When Ga7AlAs8 (#115) is calculated with PBE+D3 (remark: doubtful: it includes the strain energy of another functional's geometry), the formation energy is -0.37 eV/atom.
When Cd2HgZn3Te6 (#156) (ordered P3m1 structure with 30% unlike-atom pairs) is calculated with PBE+D3(BJ) (remark: doubtful: it includes the strain energy of another functional's geometry), the formation energy is -0.29 eV/atom.
When Hf2CN (Cm) is calculated with PET-OMat-S (machine-learned potential), the formation energy is -1.47 eV/atom.
When Co21B6Sb2 (#225) is calculated with GGA-PBE, the formation energy is -0.18 eV/atom.
When BaSrTiNbO6 (#216) is calculated with r²SCAN, the formation energy is -3.33 eV/atom.
We ran MACE-MPA-0 (machine-learned potential) on molybdenum tetraboride (#71) and found that its formation energy is -0.18 eV/atom.
When Ga2PSb (#166) is calculated with rSCAN (remark: doubtful: it includes the strain energy of another functional's geometry), the formation energy is 0.00 eV/atom.
When HfZrTa2O8 (#115) is calculated with GGA-PBE, the formation energy is -2.87 eV/atom.
We ran GGA-PBE on TiPdAgGa (#216) (remark: doubtful: it includes the strain energy of another functional's geometry) and found that its formation energy is -0.29 eV/atom.
We ran SevenNet-0 (machine-learned potential) on cubic perovskite lead(II) titanate (initial space group: Pm-3m) and found that its formation energy is -2.32 eV/atom. As measured, PbTiO3 (P4mm) has a formation enthalpy of -1191 kJ/mol, or -2.468 eV/atom (single crystal, 298 K, Knudsen effusion mass spectrometry with DSC heat capacities).
We ran GGA-PBEsol on Ta2MoCd (#225) and found that its formation energy is 0.26 eV/atom.
When Ta2N (P-31m) is calculated with DFT-LDA (remark: doubtful: it includes the strain energy of another functional's geometry), the formation energy is -1.20 eV/atom. Measurements on it find a formation enthalpy of -270.7 kJ/mol (298.15 K, combustion bomb calorimetry).
We ran GGA-PBE on Zr2CO (#227) and found that its formation energy is -1.83 eV/atom.
We ran GGA-PBEsol on In2PSb (#160) and found that its formation energy is -0.08 eV/atom.
We ran GGA-PBEsol on Cr3FeSi4 (#146) and found that its formation energy is -0.42 eV/atom.
We ran PBE+U on Cs2VW5O18 (#65) and found that its formation energy is -2.30 eV/atom.
When MgLi2Sn (#225) is calculated with PET-OMat-S (machine-learned potential), the formation energy is -0.34 eV/atom.
We ran GGA-PBE on In5P4As (#119) and found that its formation energy is -0.24 eV/atom.
We ran r²SCAN on Ga6AlAs3Sb4 (#160) (remark: doubtful: it includes the strain energy of another functional's geometry) and found that its formation energy is -0.29 eV/atom.
We ran r²SCAN on BaPbRu2O6 (#121) (remark: doubtful: it includes the strain energy of another functional's geometry) and found that its formation energy is -1.58 eV/atom.
We ran WC on TaRhCu2 (#123) (remark: doubtful: it includes the strain energy of another functional's geometry) and found that its formation energy is -0.01 eV/atom.
When Si3CGe2 (#119) is calculated with GGA-PBE, the formation energy is 0.31 eV/atom.
We ran GGA-PBE on MoCr2Si6 (#21) and found that its formation energy is -0.37 eV/atom.
We ran r²SCAN+rVV10 on Mg2Cu3O5 (#44) (remark: doubtful: it includes the strain energy of another functional's geometry) and found that its formation energy is -1.49 eV/atom.
We ran GGA-PBEsol on tungsten(IV) sulfide (#136) and found that its formation energy is -0.49 eV/atom. In experiments on WS2 (P63/mmc), the formation enthalpy is -259.41 kJ/mol (298 K).
When Pb3P2As4Cl4 (#156) is calculated with PET-OMAD-S (machine-learned potential) (remark: doubtful: it includes the strain energy of another functional's geometry), the formation energy is -0.10 eV/atom.
When HfTaCSi (R3m) is calculated with WC (remark: doubtful: it includes the strain energy of another functional's geometry), the formation energy is -0.62 eV/atom.
When CuIn4 (#139) is calculated with RPBE (remark: doubtful: it includes the strain energy of another functional's geometry), the formation energy is 0.08 eV/atom.
When Ag2CuSn (#25) is calculated with PET-MAD-S 1.6 (machine-learned potential), the formation energy is 0.09 eV/atom.
When NbIrAl2 (I-4m2) is calculated with GGA-PBEsol, the formation energy is -0.47 eV/atom.
When 4H-carborundum (#186) (initially P63mc) is calculated with GGA-PBEsol (remark: doubtful: it includes the strain energy of another functional's geometry), the formation energy is -0.27 eV/atom. Measurements on it find a formation enthalpy of -66.6 kJ/mol, or -0.345 eV/atom (4H).
We ran PET-OMat-S (machine-learned potential) on GaYN2 (#187) and found that its formation energy is -0.77 eV/atom.